{"compound": "monoclinic O8P2RbV", "space_group": "P2_1/c", "method": "DFT (r2SCAN)", "first-order pressure coefficient of the electronic gap [meV/GPa]": 54.9, "calculated hydrostatic deformation potential of the gap (dE_g/dlnV) [eV]": -1.14, "calculated direct band gap deformation potential ∂Eg,dir/∂ln V [eV]": -1.15, "inverse volume compressibility [GPa]": 20.7}
{"compound": "hexagonal CuGeLa3Se7", "space_group": "P6_3", "method": "r²SCAN+rVV10", "first-order pressure coefficient of the electronic gap [meV/GPa]": -14.7, "calculated hydrostatic deformation potential of the gap (dE_g/dlnV) [eV]": 0.85, "calculated direct band gap deformation potential ∂Eg,dir/∂ln V [eV]": 0.78, "inverse volume compressibility [GPa]": 58.1}
{"compound": "Sn3GeO8", "space_group": "Immm", "method": "DFT (r2SCAN)", "first-order pressure coefficient of the electronic gap [meV/GPa]": 50.5, "calculated hydrostatic deformation potential of the gap (dE_g/dlnV) [eV]": -10.5, "calculated direct band gap deformation potential ∂Eg,dir/∂ln V [eV]": -10.5, "inverse volume compressibility [GPa]": 208}
{"compound": "monoclinic GeNb2O6", "space_group": "Cc", "method": "DFT (r2SCAN)", "first-order pressure coefficient of the electronic gap [meV/GPa]": -3.9, "calculated hydrostatic deformation potential of the gap (dE_g/dlnV) [eV]": 0.42, "calculated direct band gap deformation potential ∂Eg,dir/∂ln V [eV]": 0.18, "inverse volume compressibility [GPa]": 109}
{"compound": "monoclinic K2Pt(H2O2)(CN)4", "space_group": "C2/c", "method": "DFT (r2SCAN)", "first-order pressure coefficient of the electronic gap [meV/GPa]": -426, "calculated hydrostatic deformation potential of the gap (dE_g/dlnV) [eV]": 7.02, "calculated direct band gap deformation potential ∂Eg,dir/∂ln V [eV]": 7.02, "inverse volume compressibility [GPa]": 16.5}
{"compound": "triclinic C6H4O2N2", "space_group": "P-1", "method": "r²SCAN+rVV10", "first-order pressure coefficient of the electronic gap [meV/GPa]": -44.3, "calculated hydrostatic deformation potential of the gap (dE_g/dlnV) [eV]": 0.51, "calculated direct band gap deformation potential ∂Eg,dir/∂ln V [eV]": 0.38, "inverse volume compressibility [GPa]": 11.4}
{"compound": "skutterudite Sn3Ir2Te3", "space_group": "R-3", "method": "r²SCAN+rVV10", "first-order pressure coefficient of the electronic gap [meV/GPa]": 29.8, "calculated hydrostatic deformation potential of the gap (dE_g/dlnV) [eV]": -2.91, "calculated direct band gap deformation potential ∂Eg,dir/∂ln V [eV]": -2.91, "inverse volume compressibility [GPa]": 97.6}
{"compound": "rhombohedral O6RhSr3Tb", "space_group": "R-3c", "method": "DFT (r2SCAN)", "remark": "4f levels left out", "first-order pressure coefficient of the electronic gap [meV/GPa]": 14.0, "calculated hydrostatic deformation potential of the gap (dE_g/dlnV) [eV]": -1.64, "calculated direct band gap deformation potential ∂Eg,dir/∂ln V [eV]": -1.82, "inverse volume compressibility [GPa]": 117}
{"compound": "orthorhombic Ag2GeMgS4", "space_group": "Pmn2_1", "method": "DFT (r2SCAN)", "first-order pressure coefficient of the electronic gap [meV/GPa]": 45.7, "calculated hydrostatic deformation potential of the gap (dE_g/dlnV) [eV]": -2.64, "calculated direct band gap deformation potential ∂Eg,dir/∂ln V [eV]": -2.64, "inverse volume compressibility [GPa]": 57.7}
{"compound": "orthorhombic NbP2S8", "space_group": "Cmce", "method": "r²SCAN+rVV10", "first-order pressure coefficient of the electronic gap [meV/GPa]": -29.3, "calculated hydrostatic deformation potential of the gap (dE_g/dlnV) [eV]": 0.30, "calculated direct band gap deformation potential ∂Eg,dir/∂ln V [eV]": 0.25, "inverse volume compressibility [GPa]": 10.2}
{"compound": "Sr5(PO4)3F", "space_group": "P63/m", "method": "DFT (r2SCAN)", "first-order pressure coefficient of the electronic gap [meV/GPa]": 72.5, "calculated hydrostatic deformation potential of the gap (dE_g/dlnV) [eV]": -6.04, "calculated direct band gap deformation potential ∂Eg,dir/∂ln V [eV]": -6.08, "inverse volume compressibility [GPa]": 83.3}
{"compound": "tetragonal AgAsFLa", "space_group": "P4/nmm", "method": "DFT (r2SCAN)", "first-order pressure coefficient of the electronic gap [meV/GPa]": -27.3, "calculated hydrostatic deformation potential of the gap (dE_g/dlnV) [eV]": 2.46, "calculated direct band gap deformation potential ∂Eg,dir/∂ln V [eV]": 2.17, "inverse volume compressibility [GPa]": 90.4}
{"compound": "orthorhombic CaO6Sn2Sr", "space_group": "Pmc2_1", "method": "DFT (r2SCAN)", "first-order pressure coefficient of the electronic gap [meV/GPa]": 61.5, "calculated hydrostatic deformation potential of the gap (dE_g/dlnV) [eV]": -10.0, "calculated direct band gap deformation potential ∂Eg,dir/∂ln V [eV]": -10.4, "inverse volume compressibility [GPa]": 163}
{"compound": "triclinic Ag2S5Sb2", "space_group": "P-1", "method": "DFT (r2SCAN)", "first-order pressure coefficient of the electronic gap [meV/GPa]": -22.6, "calculated hydrostatic deformation potential of the gap (dE_g/dlnV) [eV]": 0.47, "calculated direct band gap deformation potential ∂Eg,dir/∂ln V [eV]": -0.03, "inverse volume compressibility [GPa]": 20.7}
{"compound": "tetragonal O6PtTeZn", "space_group": "P4_2nm", "method": "DFT (r2SCAN)", "first-order pressure coefficient of the electronic gap [meV/GPa]": 29.7, "calculated hydrostatic deformation potential of the gap (dE_g/dlnV) [eV]": -6.14, "calculated direct band gap deformation potential ∂Eg,dir/∂ln V [eV]": -6.14, "inverse volume compressibility [GPa]": 207}
{"compound": "monoclinic C14H14CdN6O3S2", "space_group": "C2/c", "method": "r²SCAN+rVV10", "first-order pressure coefficient of the electronic gap [meV/GPa]": -87.3, "calculated hydrostatic deformation potential of the gap (dE_g/dlnV) [eV]": 1.35, "calculated direct band gap deformation potential ∂Eg,dir/∂ln V [eV]": 1.35, "inverse volume compressibility [GPa]": 15.4}
{"compound": "cubic ordered Mg0.75Cd0.25Te", "space_group": "P-43m", "method": "r²SCAN+rVV10", "first-order pressure coefficient of the electronic gap [meV/GPa]": 83.6, "calculated hydrostatic deformation potential of the gap (dE_g/dlnV) [eV]": -3.31, "calculated direct band gap deformation potential ∂Eg,dir/∂ln V [eV]": -3.31, "inverse volume compressibility [GPa]": 39.6}
{"compound": "orthorhombic Bi2Cs3In", "space_group": "Ibam", "method": "r²SCAN+rVV10", "first-order pressure coefficient of the electronic gap [meV/GPa]": 188, "calculated hydrostatic deformation potential of the gap (dE_g/dlnV) [eV]": -2.06, "calculated direct band gap deformation potential ∂Eg,dir/∂ln V [eV]": -2.06, "inverse volume compressibility [GPa]": 10.9}
{"compound": "monoclinic AlS4Ta", "space_group": "P2/m", "method": "r²SCAN+rVV10", "first-order pressure coefficient of the electronic gap [meV/GPa]": -102, "calculated hydrostatic deformation potential of the gap (dE_g/dlnV) [eV]": 3.07, "calculated direct band gap deformation potential ∂Eg,dir/∂ln V [eV]": 3.07, "inverse volume compressibility [GPa]": 29.9}
{"compound": "monoclinic P6Sb4Se18", "space_group": "P2_1/c", "method": "r²SCAN+rVV10", "first-order pressure coefficient of the electronic gap [meV/GPa]": -91.0, "calculated hydrostatic deformation potential of the gap (dE_g/dlnV) [eV]": 1.95, "calculated direct band gap deformation potential ∂Eg,dir/∂ln V [eV]": 2.25, "inverse volume compressibility [GPa]": 21.4}
{"compound": "CuVO(SeO3)2", "space_group": "P21/c", "method": "r²SCAN+rVV10", "first-order pressure coefficient of the electronic gap [meV/GPa]": 6.6, "calculated hydrostatic deformation potential of the gap (dE_g/dlnV) [eV]": -0.23, "calculated direct band gap deformation potential ∂Eg,dir/∂ln V [eV]": -0.25, "d ln M/d ln V": 0.15, "inverse volume compressibility [GPa]": 35.2}
{"compound": "triclinic AgCu3In4Te8", "space_group": "P1", "method": "r²SCAN+rVV10", "first-order pressure coefficient of the electronic gap [meV/GPa]": 63.7, "calculated hydrostatic deformation potential of the gap (dE_g/dlnV) [eV]": -3.20, "inverse volume compressibility [GPa]": 50.2}
{"compound": "La3Ta2O2N5", "space_group": "I4/mmm", "method": "DFT (r2SCAN)", "first-order pressure coefficient of the electronic gap [meV/GPa]": 2.7, "calculated hydrostatic deformation potential of the gap (dE_g/dlnV) [eV]": -0.54, "calculated direct band gap deformation potential ∂Eg,dir/∂ln V [eV]": 0.84, "inverse volume compressibility [GPa]": 204}
{"compound": "claudetite (As2O3)", "space_group": "P2_1/c", "method": "r²SCAN+rVV10", "first-order pressure coefficient of the electronic gap [meV/GPa]": -81.3, "calculated hydrostatic deformation potential of the gap (dE_g/dlnV) [eV]": 1.77, "calculated direct band gap deformation potential ∂Eg,dir/∂ln V [eV]": 2.03, "inverse volume compressibility [GPa]": 21.7, "experiment": "bulk modulus = 21 GPa (synchrotron powder diffraction in helium to 30 GPa)"}
{"compound": "tetragonal Al5CuTe8", "space_group": "P-42m", "method": "r²SCAN+rVV10", "first-order pressure coefficient of the electronic gap [meV/GPa]": -42.3, "calculated hydrostatic deformation potential of the gap (dE_g/dlnV) [eV]": 1.63, "inverse volume compressibility [GPa]": 38.6}
{"compound": "monoclinic BaO11Ti5", "space_group": "P2_1/c", "method": "DFT (r2SCAN)", "first-order pressure coefficient of the electronic gap [meV/GPa]": -6.1, "calculated hydrostatic deformation potential of the gap (dE_g/dlnV) [eV]": 0.85, "calculated direct band gap deformation potential ∂Eg,dir/∂ln V [eV]": 0.85, "inverse volume compressibility [GPa]": 139}
{"compound": "monoclinic Al2O7SiSr2", "space_group": "P2_1", "method": "DFT (r2SCAN)", "first-order pressure coefficient of the electronic gap [meV/GPa]": 40.9, "calculated hydrostatic deformation potential of the gap (dE_g/dlnV) [eV]": -4.29, "calculated direct band gap deformation potential ∂Eg,dir/∂ln V [eV]": -3.97, "inverse volume compressibility [GPa]": 105}
{"compound": "tetragonal Bi2DyIO4", "space_group": "P4/mmm", "method": "DFT (r2SCAN)", "remark": "4f levels left out", "first-order pressure coefficient of the electronic gap [meV/GPa]": 105, "calculated hydrostatic deformation potential of the gap (dE_g/dlnV) [eV]": -6.97, "calculated direct band gap deformation potential ∂Eg,dir/∂ln V [eV]": -7.71, "inverse volume compressibility [GPa]": 66.7}
{"compound": "elpasolite Cs2NaScF6", "space_group": "Fm-3m", "method": "DFT (r2SCAN)", "first-order pressure coefficient of the electronic gap [meV/GPa]": 15.5, "calculated hydrostatic deformation potential of the gap (dE_g/dlnV) [eV]": -0.63, "calculated direct band gap deformation potential ∂Eg,dir/∂ln V [eV]": -0.95, "inverse volume compressibility [GPa]": 40.9}
{"compound": "monoclinic Li3O4Ta", "space_group": "P2/c", "method": "DFT (r2SCAN)", "first-order pressure coefficient of the electronic gap [meV/GPa]": -8.3, "calculated hydrostatic deformation potential of the gap (dE_g/dlnV) [eV]": 0.84, "calculated direct band gap deformation potential ∂Eg,dir/∂ln V [eV]": 0.77, "inverse volume compressibility [GPa]": 101}
{"compound": "Sr5MnN5", "space_group": "C2/m", "method": "DFT (r2SCAN)", "first-order pressure coefficient of the electronic gap [meV/GPa]": 7.3, "calculated hydrostatic deformation potential of the gap (dE_g/dlnV) [eV]": -0.34, "calculated direct band gap deformation potential ∂Eg,dir/∂ln V [eV]": -0.56, "d ln M/d ln V": 1.47, "inverse volume compressibility [GPa]": 47.0}
{"compound": "tetragonal Cr2LiO8Y", "space_group": "I-4m2", "method": "DFT (r2SCAN)", "first-order pressure coefficient of the electronic gap [meV/GPa]": -10.9, "calculated hydrostatic deformation potential of the gap (dE_g/dlnV) [eV]": 0.91, "calculated direct band gap deformation potential ∂Eg,dir/∂ln V [eV]": 0.91, "inverse volume compressibility [GPa]": 83.9}